crystal	space group	case	theory	remark	result	experiment
WMoSe4	No. 51	atomically thin sheet, number of layers: 2	PBE	-	ionization potential 5.03 eV	-
WSeTe	-	Cl_{Te} in a sheet, 1 out of 12	PBE	doubtful	WF 3.29 eV	-
TiO2	No. 62	-	rigid-ion Morse (force field)	doubtful	cell volume per atom 16.6 A^3/atom	TiO2 (P42/mnm): volume 10.41 Å³/atom (diffraction)
4H-Ag	P63/mmc	(0001) surface, 7.0 Å film	MACE-MPA-0 (machine-learned potential)	-	γ_surf 0.70 J/m2	Ag (Fm-3m): mean surface energy 1.14 J/m²
AlAs	-	(10-10) slab, thickness ~14 Å, P replacing the outermost As atoms	LAK	-	theoretical E_g (direct) 2.436 eV	-
PdCu4Al4Sn	Cm	neutral Al-on-Cu antisite (next to 4 Al, 3 Cu, 1 Pd and 2 Sn), 30-atom cell, from the pure elements	PBE	doubtful: it includes the strain energy of another functional's geometry	ΔE_f 0.98 eV	-
CaSc2CO2	No. 139	-	SevenNet-0 (machine-learned potential)	-	VRH shear modulus G 41.30 GPa; polycrystalline Young's modulus (Hill) 110.8 GPa; elastic stiffness constant C11 157.1 GPa; elastic stiffness constant C12 108.7 GPa; elastic stiffness constant C13 84.44 GPa; elastic stiffness constant C33 178.2 GPa	-
Li3Cu2Cl5	C2/m	-	PBE	-	K_0 17 GPa	-
Sr2H3I (11-20)	No. 164	4.2 Å thick film	LDA	-	theoretical E_g (direct) 2.851 eV	-
Mg4Sb2O (001)	No. 139	14.4 Å thick film	HSEsol	-	theoretical E_g (direct) 1.040 eV	-
Al5PAs4	No. 119	-	LDA	-	hole conductivity effective mass (directional harmonic mean) 0.248 m_e	-
SnGeBi2Sb2Te8	No. 12	-	r2SCAN	-	mean density of states in a window of roughly ±0.4 eV centred on E_F 0.399 states/eV per atom	-
KBi2	No. 227	-	r2SCAN	-	lattice constant a 9.498 Å	a = 9.52 Å (cF24)
Cd3ZnSe4 (11-20)	No. 156	6.3 Å thick film	HSE06@PBE	-	theoretical E_g (direct) 2.696 eV	-
D023 ZrAl3	I4/mmm	-	r2SCAN	-	mean density of states in a window of roughly ±0.4 eV centred on E_F 0.242 states/eV per atom	-
PtNiAl2 (100)	No. 31	6.2 Å thick film	PBEsol	-	mean density of states in a window of roughly ±0.2 eV centred on E_F 0.397 states/eV per atom	-
wurtzite InN	P63mc	(10-10) surface, 12.3 Å film	PBE+D3	-	γ_surf 1.43 J/m2	-
InGa4Sb5	No. 8	neutral V_{Sb} (site 1 of 5), 30-atom cell, μ_i = μ_i(pure element)	r2SCAN	doubtful: it includes the strain energy of another functional's geometry	ΔE_f 3.08 eV	-
Ga2NP	No. 160	C_{N}, 1 out of 7	PBEsol	-	lattice constant a 3.481 Å; unit-cell edge length c 17.70 Å; mean dopant–neighbour distance over the 4 closest atoms 2.025 Å; lattice volume change on a per-atom basis -0.438 %	-
ThGe2 (001)	No. 63	7.9 Å thick film	PBEsol	-	mean density of states in a window of roughly ±0.2 eV centred on E_F 0.393 states/eV per atom	-
In6N5P	No. 156	-	PBEsol	-	lattice constant a 3.614 Å; unit-cell edge length c 17.89 Å	-
W3TiSi2C6	P31m	-	LDA	-	theoretical energy band gap 0.00 eV	-
Ni2PAs	P-6m2	-	PBEsol	-	K_0 168 GPa	-
Ga2NAs	P3m1	(11-20) surface, 7.1 Å film	PET-OMat-S (machine-learned potential)	-	γ_surf 0.02 J/m2	-
RhPt	R-3m	neutral Pt vacancy, 32-atom cell	optB88-vdW	-	mean density of states in a window of roughly ±0.4 eV centred on E_F 1.517 states/eV per atom	-
InGa3Sb2As2	Amm2	-	r2SCAN	-	cell volume per atom 27.3 A^3/atom	-
La2O2Te	No. 139	-	HSE06	-	theoretical energy band gap 2.88 eV	-
InGa2As3 (11-20)	No. 156	6.2 Å thick film	PBEsol	-	E_vac − E_CBM 4.75 eV	-
bridgmanite (MgSiO3)	-	-	LDA	-	cell volume per atom 8.0 A^3/atom	volume 8.12 Å³/atom (diffraction)
Sb2Se3	-	atomically thin sheet	r2SCAN	-	ionization potential 5.55 eV	-
CaMgO4	No. 14	-	PBEsol	-	hole conductivity effective mass (directional harmonic mean) 1.931 m_e; VRH shear modulus G 42.72 GPa; polycrystalline Young's modulus (Hill) 114.0 GPa; Poisson's ratio (Voigt–Reuss–Hill average) 0.334; polycrystalline longitudinal sound velocity 7.297 km s⁻¹	-
Al2Cu	P-3m1	under +2% of biaxial strain in the (0001) plane ({111} on the underlying cubic axes)	r2SCAN	doubtful	mean density of states in a window of roughly ±0.4 eV centred on E_F 0.276 states/eV per atom	-